We ran GGA-PBEsol on BiTiScLaO6 in Pm (remark: doubtful) and found that its electronic DOS in a window of about ±0.2 eV centered on the Fermi energy is 0.042 states/eV per atom.

We ran LDA on Al3P2As in P3m1 and found that its bulk modulus B0 is 85 GPa.

When 3R-MoTe2 is calculated with optB88-vdW (remark: without LO-TO splitting), the top zone-centre optical mode is 270 cm^-1. In experiments on MoTe2 (P63/mmc), the highest zone-centre phonon is 290 cm⁻¹ (micro-Raman).

We ran PW91 on TiMoN2 in P-3m1 (at 15 GPa) and found that its electronic DOS in a window of about ±0.2 eV centered on the Fermi energy is 0.268 states/eV per atom.

We ran GGA-PBE on Cs5AgSe3 (cesium silver selenide) in P-62m and found that its conduction-band effective mass is 0.31 m₀.

When HfZrTiO6 in Imm2 is calculated with r2SCAN+rVV10 (remark: doubtful: it includes the strain energy of another functional's geometry), the formation enthalpy is -3.6 eV atom⁻¹.

When GeSSe in P3m1 is calculated with rev-vdW-DF2, the c44 is 9.63 GPa.

We ran GGA-PBE on B2 AlRu and found that its V/N is 14 Å3/atom. In the lab, AlRu (Pm-3m) shows a volume of 13.39 Å³/atom (diffraction).

We ran GGA-PBEsol on Sn2GeTe3 in P-3m1 (+1.2% shear strain between [1-100] and [0001]) and found that its energy difference ΔE with respect to the unstrained lattice is 0.735 meV atom⁻¹ and its shear stress is 0.682 GPa.

We ran AM05 on HfSi2O6 in C2 and found that its Hill shear modulus is 14.29 GPa and its Hill Young's modulus EH is 35.20 GPa.

When Ba2SnZrO6 (barium tin zirconium oxide) in P4/mmm is calculated with SevenNet-0 (machine-learned potential), the Hill shear modulus is 85.18 GPa, the Hill Young's modulus EH is 213.7 GPa, the c11 is 265.1 GPa, the c12 is 80.23 GPa, the c13 is 85.77 GPa and the c33 is 273.1 GPa.

When cubic ZrBaO3 (-1.2% uniaxial strain along [111]) is calculated with GGA-PBEsol, the conduction-band effective mass is 0.47 m₀.

We ran r²SCAN on ZnGeN2 in R-3m and found that its hole conductivity effective mass (directional harmonic mean) is 0.626 m₀.

We ran GGA-PBEsol on orthorhombic InLiSe2 (-3% biaxial strain in the (010) plane) and found that its lowest optical-branch frequency at the BZ center (negative for an imaginary mode) is 39.32 cm^-1, its average electronic part of the relative permittivity is 6.009 and its mean long-wavelength refractive index is 2.451. When InLiSe2 (Pna21) is measured, the refractive index is 2.4758 (single crystal, at 600 nm, greatest principal value, as-grown crystal, n_Z).

When Hf2Si2SeS in P4mm (+1% uniaxial strain along [001]) is calculated with GGA-PBE (remark: without LO-TO splitting), the top zone-centre optical mode is 350 cm^-1.

When a 2D form of NiTe (nickel telluride) is calculated with LDA, the electron work function is 4.7 eV.

When Hg6SSe2Te3 in P3m1 is calculated with r²SCAN, the V/N is 32 Å3/atom.

We ran WC on YGaN2 (yttrium gallium nitride) in R-3m (on the lattice of ScGaN2) and found that its conduction-band effective mass is 0.37 m₀.

When Pb5HgS6 (lead mercury sulfide) in P-6m2 is calculated with PET-OMat-S (machine-learned potential), the formation enthalpy is -0.4 eV atom⁻¹.

When NaWO2 in R-3m is calculated with GGA-PBEsol, the V/N is 10 Å3/atom.

When a 2D form of CaCl2 (calcium chloride) (-1.2% biaxial strain in its plane) is calculated with HSE, the calculated direct band gap is 7.585 eV.

When wurtzite CdSe in P63mc is calculated with GGA-PBEsol (remark: without LO-TO splitting), the top zone-centre optical mode is 186 cm^-1.

We ran PET-OMat-S (machine-learned potential) on cubic SnCaO3 and found that its lowest optical-branch frequency at the BZ center (negative for an imaginary mode) is -137.8 cm^-1.

We ran GGA-PBEsol on HfCdSi2O7 in C2 (-2.4% biaxial strain in the (100) plane, other dimensions held) and found that its mean nearest-neighbour distance is 1.705 angstrom, its min. Cd–1NN distance is 2.166 angstrom and its distance from cadmium to the furthest atom in its first coordination sphere is 2.223 angstrom.